First-principles data

According to DFT (PBE), trigonal Ga3PAs2 in P3m1, #156 (biaxial ε∥ = -0.75% in (0001) ∥ {111}_cubic) has an a-axis length of 3.975 Å and a c-axis length of 9.841 Å.
At the DFT-LDA level, trigonal CdHgSeTe in P3m1, #156 shows an elastic constant C44 of 11.79 GPa, an isotropic Poisson ratio (VRH) of 0.372, a speed of sound (longitudinal, polycrystalline) of 3.138 km/s, a transverse elastic wave velocity in the polycrystal of 1.414 km/s and a θD from the mean sound velocity of 151.9 K.
According to PET-OMat-S (machine-learned potential), a (11-20)-oriented trigonal Ni2Cu surface in P-3m1, #164 (5.0 Å thick film) has a surface energy per unit area of 2.24 J m⁻².
At the DFT (PBE) level, a film with its surfaces parallel to the (110) planes of Fe (approximately 8 Å thick, with Ru on the outermost Fe sites) shows a magnetic moment per atom of 1.36 μB per atom.
According to DFT-LDA, zinc replacing mercury in rhombohedral PbHgSTe in R3m, #160 (1/8 substitution) has an a-axis length of 4.737 Å, a c-axis length of 18.18 Å, an avg. dopant–NN distance (4 neighbors) of 2.621 Å and a relative change in volume per atom of -1.371 %.
At the RPBE level, a (11-20)-oriented hexagonal TiSiC2 surface in P6_3mc, #186 (8.0 Å thick film) shows an ionization energy of 3.90 eV.
According to SCAN, Cl substituting for Te in PtBiTe in P213 (1 in 8) has a N(E) within ~0.4 eV of EF of 0.415 states/eV per atom.
At the DFT (PBE) level, nitrogen replacing oxygen (site 6 of 6) in orthorhombic MgSnGeO5 in Amm2, #38 (1/30 substitution) shows a computed width of the largest electronic gap close to EF of 1.216 eV and a computed occupied-unoccupied gap of 1.216 eV.
Experimentally, bulk GeTe (R3m) has an optical gap of 0.8 eV (crystalline, approximate absorption edge, probably Burstein-shifted above the true gap). At the revPBE+SOC level, the (11-20) surface of α-GeTe in R3m (4.2 Å film) shows a computed band-gap energy of 0.35 eV.
At the DFT (PBEsol) level, vanadium replacing silicon in trigonal TaSiC2 in P3m1, #156 (1/9 substitution) shows a ΔE_sub of 0.05 eV.
According to DFT (PBEsol), a (11-20)-oriented trigonal Gd2O2Se surface in P-3m1, #164 (3.9 Å thick film) has an average nearest-neighbor distance of 2.275 Å, a height difference between the highest and lowest nuclei in the film of 2.309 Å and a closest atom–atom distance of 2.114 Å.
At the DFT (PBEsol) level, a (110)-oriented tetragonal BaWO4 surface in I4_1/amd, #141 (5.7 Å thick film) shows an ionization energy of 7.14 eV.
At the MACE-MPA-0 (machine-learned potential) level, Al4P3As in Amm2 shows a formation energy per atom of -0.59 eV atom⁻¹.
At the DFT (PBE) level, a film with its surfaces parallel to the (001) planes of Fe4Ni (approximately 7 Å thick, with Mn on the outermost Fe sites) shows an average nearest-neighbor distance of 2.512 Å, a distance between the outermost atomic planes of 5.986 Å and a minimum distance d_min from a substitution site to any atom in the rest of the slab of 2.563 Å.
At the DFT (PBEsol) level, a neutral oxygen interstitial in wurtzite ZnTe in P6_3mc, #186 (in the tellurium-rich limit, using a cell of 36 atoms) shows an E_f of -0.40 eV.
According to r2SCAN meta-GGA, trigonal MgPb2Br6 in P-31m, #162 has an average high-frequency dielectric constant of 4.396 and an isotropically averaged refractive index n(λ → ∞) of 2.097.
Experimentally, Ag (P63/mmc) has a = 2.93, c = 4.79 Å (diffraction). At the DFT (PBE) level, hcp Ag in P63/mmc shows an a-axis length of 2.933 Å and a c-axis length of 4.804 Å.
At the HSE06 hybrid DFT level, copper replacing sodium in cubic Cs2NaAlCl6 in Fm-3m, #225 (1/4 substitution) shows a computed width of the largest electronic gap close to EF of 4.904 eV and a computed occupied-unoccupied gap of 4.904 eV.
At the MACE-MPA-0 (machine-learned potential) level, monoclinic Mg3CdZn2O6 in Cm, #8 shows a Voigt–Reuss–Hill shear modulus of 69.47 GPa, an E_VRH of 180.4 GPa, a frequency of the highest optical mode at Γ in the computed cell of 528.4 1/cm, a formation energy referenced to the C2/m phases of Mg2ZnO3 and Cd2ZnO3 of 43.84 meV per atom, an isotropic Poisson ratio (VRH) of 0.298 and a speed of sound (longitudinal, polycrystalline) of 6.689 km/s.
At the DFT (PBE) level, a (001)-oriented cubic WGe surface in P2_13, #198 (12.5 Å thick film) shows a work function Φ of 4.35 eV.
According to r2SCAN meta-GGA, germanium replacing silicon in tetragonal La2FeCoSi2 in P-4m2, #115 (1/8 substitution) has a ΔE_sub of 0.28 eV.
Experiment gives bulk In2O3 (corundum (α), R-3c) an optical gap of 3.7 eV. According to DFT (PBEsol), a (10-11)-oriented corundum-type In2O3 surface in R-3c, #167 (9.2 Å thick film) has a computed band-gap energy of 0.80 eV.
At the DFT (PBEsol) level, a (100)-oriented orthorhombic In3N2As surface in Imm2, #44 (7.5 Å thick film) shows a surface energy per unit area of 0.81 J m⁻².
According to DFT (PBE), cubic ordered Mg0.25Zn0.75Se in Pm-3m, #221 has a formation energy per atom of -0.60 eV atom⁻¹.
According to rev-vdW-DF2, a 2D sheet of trigonal Ge2Sc2S5 in P-3m1, #164 (2-layer slab) has a cleavage energy of 0.29 J m⁻².
According to r2SCAN meta-GGA, a neutral silver antisite on the sodium site in tetragonal NaAgSe in P4/nmm, #129 (24 atoms per supercell, pure elements as reference) has an E_f of 1.73 eV.
Measurements on VNi2 (Immm) find a volume of 11.57 Å³/atom (diffraction). At the MACE-MPA-0 (machine-learned potential) level, Pt2Mo-type VNi2 shows an atomic volume of 11.6 Å^3/atom.
At the DFT (PBEsol) level, a film with its surfaces parallel to the (111) planes of In (~9 Å thick) (remark: doubtful) shows an electronic DOS g(EF) of 0.306 states/eV per atom.
At the DFT (PBE) level, a (010)-oriented orthorhombic TiTa3NbC5 surface in Imm2, #44 (8.9 Å thick film) shows a work function Φ of 3.60 eV.
At the DFT (PBE) level, MgZn3Ge4O12 in C2 shows a computed band-gap energy of 2.36 eV.
According to PBE0@PBE, trigonal Rb2SnF6 in P-3m1, #164 has a computed band-gap energy of 8.27 eV.
According to r²SCAN+D3(BJ)-ATM, a (10-10)-oriented delta-AuSn surface (3.8 Å thick film) (remark: doubtful: it includes the strain energy of another functional's geometry) has a surface energy per unit area of 0.63 J m⁻².